{"compound": "CdHfF6", "space_group": "Fm-3m", "method": "r²SCAN", "crystal density [g/cm³]": 4.50}
{"compound": "Zr6N", "space_group": "P-31m", "method": "linear response in PBEsol", "dimensionless e-ph coupling constant": 0.82}
{"compound": "Na2Ta2O5F2", "space_group": "No. 8", "method": "r²SCAN", "volume per atom [Å³/atom]": 13}
{"compound": "Ba2Rh3Cd", "space_group": "No. 166", "method": "anisotropic Eliashberg theory in PBEsol", "anisotropic Eliashberg Tc [K]": 1.5}
{"compound": "Cs2LiAlCl6", "space_group": "Fm-3m", "system": "gap: HSE06, wavelength: 589, thickness: 500", "method": "r2SCAN+rVV10 with independent particles and HSE06's gap, at 589 nm", "real part of the refractive index at 589 nm (provided the direct gap exceeds the photon energy)": 1.77, "double refraction at 589 nm (if that is longer than the direct-gap wavelength)": 0.000}
{"compound": "LuAgTe2", "space_group": "No. 156", "method": "HSE06", "computed Eg [eV]": 1.8}
{"compound": "anhydrite (CaSO4)", "space_group": "Cmcm", "system": "pH: 7", "method": "a Pourbaix diagram (r2SCAN, with tabulated energies of ions and oxides)", "energy above the Pourbaix hull at pH = 7 and E = 1.23 V [eV/atom]": 0.08, "atomic fraction lost to dissolution or gas evolution at pH 7 and 1.23 V (excluding O and H) [%]": 100, "Pilling–Bedworth ratio for the O-containing solids formed at pH 7 and 1.23 V": 0.0}
{"compound": "BaCdSe2", "space_group": "No. 156", "method": "r2SCAN+rVV10", "electron DOS mass [m₀]": 0.20, "effective electron mass mn* in the direction of lowest mass [m₀]": 0.18, "heaviest principal electron mass [m₀]": 0.29, "interband spacing to the next-higher band at the electron band edge [eV]": 2.73, "DOS effective mass md* for holes [m₀]": 5.43, "mh* along the lightest direction [m₀]": 1.62}
{"compound": "Ta3Re3Si2B", "space_group": "No. 189", "method": "isotropic Eliashberg theory in PBEsol", "isotropic Eliashberg Tc [K]": 2.9}
{"compound": "KLiBeF4", "space_group": "No. 173", "method": "HSE06, on the structure from r2SCAN+rVV10, of the electrons alone, at long wavelengths", "n_HSE06": 1.332, "birefringence at the HSE06 level": 0.004}
{"compound": "K2LiGaF6", "space_group": "Fm-3m", "method": "r²SCAN", "crystal density [g/cm³]": 3.59, "energy relative to the most stable decomposition products [meV atom⁻¹]": -33, "cohesive energy of the solid [eV/atom]": 4.26}
{"compound": "SrTaF7", "space_group": "No. 11", "method": "HSE06", "computed Eg [eV]": 7.9}
{"compound": "ordered Sr0.5Ca0.5O", "space_group": "No. 166", "method": "r²SCAN", "computed smallest direct band-gap energy Eg,dir [eV]": 4.13}
{"compound": "Te4S", "space_group": "No. 154", "method": "r²SCAN", "largest principal effective mass of holes [m₀]": 0.61, "splitting between the top two valence bands at the VBM [eV]": 0.30, "smallest vertical gap to the next band up among states near the conduction band edge [eV]": 0.00, "smallest separation ΔE_min to the next band for near-edge hole states [eV]": 0.00, "p-type Nv*K*": 18.4}
{"compound": "CaSnN2", "space_group": "No. 194", "method": "Pollmann-Büttner model on r2SCAN, with the ions' screening", "phonon-screened direct-exciton binding energy Eb [eV]": 0.006, "exciton radius for the direct transition with phonon screening [Å]": 56.4}
{"compound": "MgMn2Sb2", "space_group": "No. 164", "method": "r²SCAN", "maximum local magnetic moment [μ_B]": 4.20}